First-principles data

| compound | symmetry | method | result | expt. |
|---|---|---|---|---|
| CuInS<sub>2</sub>(101) [I-42d]/Si(100) [Fd-3m], coincidence cell 4 | - | r²SCAN+rVV10 with HSE06 band edges | valence band offset of the film with respect to the substrate -0.140 eV; conduction band offset of the film with respect to the substrate -0.0671 eV | the interface of Si with CuInS2: valence band offset = 0.08 eV (in size, core-level XPS) |
| monoclinic Al<sub>4</sub>SrO<sub>7</sub> | C2/c, #15 | r²SCAN | V/N 13.1 Å3/atom | volume = 13.03 Å³/atom (diffraction) |